Simulation summary

[r2SCAN] trigonal HgZn5S3Te3 [P3m1], neutral zinc-on-tellurium antisite defect (site 2 of 3), 36-atom host supercell (remark: doubtful: the moment doesn't fit the electron count, so bands are partly filled on this k-mesh): cell spin magnetic moment = 1.336 Bohr magnetons, largest local magnetic moment (spin contribution) = 0.138 Bohr magnetons
[r²SCAN+D4] tetragonal InGa5Al2N8 [P-4m2], neutral aluminum self-interstitial, 32-atom supercell, elemental reference states: defect formation energy = 6.14 eV
[HSE06] tetragonal Ti3Pd5 [P4/mmm], sodium substituting for titanium (next to 10 Pd and 4 Ti), substituted fraction x = 1/12: substitution energy = 2.95 eV
[r2SCAN] rhombohedral MgCd4S3Se2 [R3m]: cell volume per atom = 26.2 A^3/atom
[r2SCAN] (100) tetragonal USbTe surface [P4/nmm], t_film = 8.5 Å: calculated band gap E_g = 0.00 eV [lab value: bulk USbTe (P4/nmm): band gap = 0 eV (a metal, no gap)]
[r²SCAN+D3(BJ)] InBiS [C2/m], sheet, 1 layer: CBM effective mass = 0.23 m0
[PET-OMAD-S (machine-learned potential)] Pb6Se3STe2 [C2]: highest Γ-point phonon frequency of the simulation cell = 157.5 cm-1, enthalpy of mixing ΔH_mix from the Immm end members Pb3S2Te and Pb3Se2Te = 0.688 meV/atom
[r²SCAN+D4] monoclinic AlB2N3 [Pm], neutral nitrogen self-interstitial, 48-atom host supercell: calculated widest band gap in the vicinity of the Fermi level = 1.639 eV, calculated E_gap (HOMO-LUMO) = 1.557 eV
[r2SCAN] (010) monoclinic Sr2MgPt2Sn3 surface [Cm], t_film = 4.4 Å: surface energy γ = 0.90 J m⁻²
[r²SCAN+D3(BJ)] monoclinic Bi4Sb2SeTe8 [Cm]: average layer spacing d_avg = 10.44 Å
[r2SCAN] orthorhombic FeCo10Ni [Pmm2]: density of states within about 0.4 eV of the Fermi energy = 0.778 states/eV per atom, spin polarization ratio near the Fermi energy = -69.64 %, largest local magnetic moment (spin contribution) = 2.768 Bohr magnetons
[CHGNet 0.3.0 (machine-learned potential)] KH [Fm-3m]: polycrystalline longitudinal sound velocity = 5.139 km/s, transverse acoustic velocity v_T in polycrystalline form = 2.549 km/s, θ_D from elastic constants = 295.8 K
[HISS] tetragonal CaY2In9 [P4/mmm]: density of states within about 0.4 eV of the Fermi energy = 0.383 states/eV per atom
[HSE06] tetragonal Zr5Co2Ga [I4/mcm]: density of states within about 0.4 eV of the Fermi energy = 0.643 states/eV per atom
[r²SCAN+D3(BJ)-ATM] Hg2Zn2STe3 [Cm], neutral Zn-on-Hg antisite (next to 2 S and 2 Te), 32-atom cell: calculated widest band gap in the vicinity of the Fermi level = 0.301 eV, calculated E_gap (HOMO-LUMO) = 0.301 eV
[HSE06] monoclinic Pb3Sn2S2Te3 [Cm], aluminum substituting for tin (next to 3 S and 3 Te), substituted fraction x = 1/6: calculated widest band gap in the vicinity of the Fermi level = 0.577 eV, calculated E_gap (HOMO-LUMO) = 0.000 eV
[PBEsol] Cr2WMoN4 [P-6m2], (11-20) surface, 4.2 Å film: average distance from each atom to its closest neighbor = 1.960 Å, extent of the slab's atomic coordinates along the surface normal = 2.643 Å, separation of the closest pair of atoms = 1.922 Å
[r2SCAN] orthorhombic NbMo11Al4 [Amm2], cadmium substituting for aluminum (next to 11 Mo and 1 Nb), substituted fraction x = 1/8: lattice parameter a = 4.982 Å, length of lattice vector b = 9.959 Å, length of lattice vector c = 9.958 Å, average bond length at the dopant site (12 nearest neighbors) = 2.824 Å, lattice volume change on a per-atom basis = 0.954 %
[r2SCAN] monoclinic Ga2AlAsSe3 [Cm]: harmonic average of the effective mass of holes over crystal directions = 0.748 m0
[r2SCAN] (100) tetragonal MoCo2Pt surface [I-4m2], t_film = 5.5 Å: surface energy γ = 2.74 J m⁻²
[r2SCAN] tetragonal Ca2Zn3Ga4Sn [P-4m2]: lattice parameter a = 4.227 Å, length of lattice vector c = 11.18 Å
[HSE06] Fe5Co3Pd2 [P4/mmm]: net magnetization = 2.21 μ_B/atom
[r²SCAN+SOC] tetragonal CaRhAl5 [P4/mmm], lanthanum substituting for calcium, substituted fraction x = 1/4 (remark: doubtful): substitution energy = -0.62 eV
[optPBE-vdW] tetragonal Hf3Zr2CN4 [I4/mmm] (remark: doubtful): density of states within about 0.4 eV of the Fermi energy = 0.269 states/eV per atom
[r2SCAN] (11-20) trigonal MgScCu2Ga2 surface [P-3m1], t_film = 6.4 Å: calculated band gap E_g = 0.00 eV
[r2SCAN] Hf2S [P63/mmc], Cu substituting for Hf, 1 in 16: lattice parameter a = 3.365 Å, length of lattice vector c = 11.77 Å, average bond length at the dopant site (3 nearest neighbors) = 2.735 Å, lattice volume change on a per-atom basis = -0.711 %
[SOGGA] tetragonal manganese(II) selenide [P4/nmm], bismuth substituting for selenium, substituted fraction x = 1/16: calculated widest band gap in the vicinity of the Fermi level = 0.411 eV, calculated E_gap (HOMO-LUMO) = 0.000 eV [lab value: undoped MnSe (NaCl type, Fm-3m): band gap = 2.5 eV]
[HSE06] K2S2O5 [P21/m], (010) surface, 6.1 Å film: EA = 1.62 eV
[r2SCAN] tetragonal In3Ga2As3Sb2 [I-4m2], neutral gallium vacancy, 30-atom supercell, elemental reference states: defect formation energy = 2.87 eV
[PBEsol] PtPdSi2 [P21/m], Al substituting for Si (site 1 of 2), under -2% of biaxial strain in the (100) plane (on the ordered crystal's own axes), 25% Al: lattice parameter a = 5.699 Å, length of lattice vector b = 3.480 Å, length of lattice vector c = 5.864 Å, average bond length at the dopant site (8 nearest neighbors) = 2.593 Å, lattice volume change on a per-atom basis = 0.516 %
[r2SCAN] (100) tetragonal Sc2FeAl4Ge2 surface [I4/mmm], t_film = 8.0 Å (remark: doubtful): work function φ = 4.20 eV
[PBEsol] ZrV7C4S4 [C2/m], close pair: density of states within about 0.4 eV of the Fermi energy = 0.666 states/eV per atom, pair association energy (negative favors association) = -0.136 eV